With r2SCAN+rVV10, we obtain for C2H2O4 (P21/c) an electron density of states mass of 5.9 m_e, an effective density of conduction states at 300 K of 3.6e+20 per cm³, a distance to the next conduction band of 0.00 eV, a hole mass of 1.8 m_e, a hole density of states mass of 3.8 m_e and an effective density of valence states at 300 K of 1.8e+20 per cm³. With DFT-r2SCAN, we obtain for Ag₃HBr₄ (P2₁, No. 4) a r2SCAN gap without the coupling of 1.57 eV. Calculations on SrPb3 (Pm-3m) with DFT-r2SCAN yield a volume of 31 Å³ per atom. In the lab, SrPb3 (P4/mmm) shows a volume of 30.84 Å³/atom (diffraction). Calculations on TiV₂Ir (F4̄3m, No. 216) with DFT-r2SCAN yield a nearest neighbours (Ti–Ir) of 2.64 Å, a nearest neighbours (Ti–V) of 2.64 Å and a nearest neighbours (V–V) of 2.64 Å. With DFT-r2SCAN, we obtain for ordered Ba₀.₅Sr₀.₅Sn (Amm2, No. 38) a states at the Fermi level per eV per atom of its element (Ba 5d) of 0.42, a states at the Fermi level per eV per atom of its element (Sr 4d) of 0.25, a states at the Fermi level per eV per atom of its element (Sn 5s) of 0.022 and a states at the Fermi level per eV per atom of its element (Sn 5p) of 0.19. Calculations on KPbCr2F9 (Pnma) with DFT-HSE06 yield a sizes of the largest moments within atomic spheres (Cr) of 2.40 μB. Calculations on C5H11NO2 (P21/c) with r2SCAN+rVV10 yield an electrons per atom (filled shells, N 2p) of 4.2 and a band centre from the valence band top (filled shells, N 2p) of -4.30 eV. With DFT-r2SCAN, we obtain for CaAg₁₁Zn (C2/m, No. 12) a volume of 19 Å³ per atom. With r2SCAN+rVV10 shifted to the HSE06 gap, we obtain for C₁₄H₁₀CoN₈O₂ (C2/m, No. 12) an onset of direct absorption at 1 per μm of 4.57 eV, a calculated onset above band gap of 0.72 eV, an onset of direct absorption at 10 per μm of 4.63 eV, a direct absorption at 589 nm of 0.00 per μm and an efficiency of an ideal solar cell 0.5 μm thick by direct absorption of 0.0 %. With DFT-r2SCAN, we obtain for Nb6VW5 (Immm) a volume of 17 Å³ per atom. Calculations on CoRuIr₂ (I4/mmm, No. 139) with DFT-r2SCAN yield a mean Bader charge (Co) of 0.47 e, a mean Bader charge (Ru) of 0.24 e and a mean Bader charge (Ir) of -0.35 e. With r2SCAN+rVV10, we obtain for ordered Hg₀.₅Cd₀.₅S (Pmn2₁, No. 31) an electron density of states mass of 0.087 m_e, an effective density of conduction states at 300 K of 6.4e+17 per cm³, a distance to the next conduction band of 1.53 eV, a hole mass of 0.85 m_e, a hole density of states mass of 1.0 m_e and an effective density of valence states at 300 K of 2.6e+19 per cm³.